Simulation summary

compound & space group & case & method & remark & result & observed \\
\hline
tetragonal Hf$_{5}$Fe$_{4}$Ga & P4/mmm & - & HSE06 hybrid DFT & - & density of states within about 0.2 eV of the Fermi energy 0.283 states/eV per atom; largest local spin magnetic moment μ$_{spin}$ 1.677 μ_B & - \\
orthorhombic Au$_{4}$Li$_{3}$ & Immm & - & SevenNet-l3i5 (machine-learned potential) & - & E$_{form}$ -0.48 eV per atom & - \\
orthorhombic CSi$_{5}$ & C222 & +1.5% (010) biaxial strain & HSE06 hybrid DFT & - & calculated E$_{g}$ (direct) 0.580 eV & - \\
tetragonal Mo$_{2}$N & - & +2.4% uniaxial deformation along [110], cell otherwise fixed & DFT (PBEsol) & - & reflectance R at λ = 589 nm 58.78 %; real refractive index (589 nm) 4.391; imaginary refractive index (589 nm) 3.680; real refractive index (193 nm) 1.322; imaginary refractive index (193 nm) 2.440 & - \\
tetragonal Ru$_{2}$Co$_{2}$Cu & I4mm & - & PET-OMat-S (machine-learned potential) & without LO-TO splitting & highest Γ-point phonon frequency 260 1/cm & - \\
rhombohedral PbBi$_{2}$HfO$_{6}$ & R3 & - & r2SCAN meta-GGA & - & atomic volume 15.7 A^3/atom & - \\
monoclinic InGaAlSe$_{3}$ & Cm & - & optB88-vdW & doubtful: it includes the strain energy of another functional's geometry & E$_{form}$ -0.64 eV per atom & - \\
tetragonal Cd$_{2}$SnSiAs$_{4}$ & I-42m & - & MS0 & - & density of states within about 0.2 eV of the Fermi energy 0.056 states/eV per atom & - \\
trigonal Mg$_{2}$Hg$_{3}$ZnS$_{6}$ & P3m1 & - & r2SCAN meta-GGA & - & E$_{form}$ -0.83 eV per atom & - \\
trigonal W$_{2}$MoSiC$_{4}$ & P3m1 & -2% (0001) biaxial strain & HSE06 hybrid DFT & - & calculated energy band gap 0.00 eV & - \\
rhombohedral In$_{2}$Al$_{5}$As$_{4}$Sb$_{3}$ & R3m & uniaxial strain ε = +0.75% along [0001] & DFT (PBEsol) & - & calculated energy band gap 0.00 eV & - \\
Hf3Sn2Se7Te3 & P3m1 & - & rev-vdW-DF2 & - & density of states within about 0.4 eV of the Fermi energy 0.241 states/eV per atom & - \\
NiPtBi3 & P21/m & -0.75% uniaxial strain along [001] & PET-OMAD-S (machine-learned potential) & - & atomic volume 22.9 A^3/atom & - \\
tetragonal InSbS$_{2}$ & P4/mmm & - & GAM & doubtful: the k-mesh, or the interpolation on it, may be too coarse & isotropic shear modulus μ (Hill approximation) 14.94 GPa; E$_{Hill}$ 40.27 GPa; C$_{11}$ 54.88 GPa; C$_{13}$ 42.37 GPa; C$_{33}$ 79.22 GPa & - \\
cubic IrCu & Pm-3m & - & optB86b-vdW & - & magnetization M 0.28 μB per atom & - \\
tetragonal CsSn$_{2}$Br$_{5}$ & I4/mcm & +3% uniaxial deformation along [110], cell otherwise fixed & r2SCAN meta-GGA & - & calculated energy band gap 2.71 eV & unstrained CsSn2Br5 (I4/mcm): optical gap 3.3 eV (powder, diffuse reflectance) \\
Ti2Co4GaAl & P4/mmm & P4/mmm order with 67% unlike pairs & r2SCAN meta-GGA & - & density of states within about 0.4 eV of the Fermi energy 0.328 states/eV per atom; spin polarization near E$_{F}$ 81.40 %; largest local spin magnetic moment μ$_{spin}$ 0.865 μ_B; energy per atom referenced to the P4/mmm-ordered phase with 100% unlike pairs 94.69 meV per atom & - \\
orthorhombic RbCaClBr$_{2}$ & Cmcm & - & DFT (PBEsol) & - & atomic volume 31.3 A^3/atom & - \\
1T-NbS$_{2}$ & - & - & r²SCAN+D3(BJ) & - & bulk modulus B 48 GPa & NbS2 (phase not stated): bulk modulus 57 GPa \\
rhombohedral WTa$_{2}$Si$_{2}$C$_{5}$ & R3m & in the WTi$_{2}$Si$_{2}$C$_{5}$ lattice & r2SCAN meta-GGA & - & density of states within about 0.2 eV of the Fermi energy 0.359 states/eV per atom & - \\
monoclinic C$_{16}$H$_{12}$Se$_{2}$ & P2$_{1}$ & - & r²SCAN+D3(BJ)-ATM & - & E$_{form}$ -0.02 eV per atom & - \\
trigonal RhSn$_{4}$ & P3$_{1}$21 & 1.5 GPa & r2SCAN meta-GGA & - & atomic volume 22.9 A^3/atom & - \\
monoclinic La$_{2}$Mn$_{2}$CSi$_{2}$ & C2/m & - & BEEF-vdW & doubtful: it includes the strain energy of another functional's geometry & E$_{form}$ -0.53 eV per atom & - \\
Sc4As2PSe & P4/mmm & - & HISS & - & bulk modulus B 100 GPa & - \\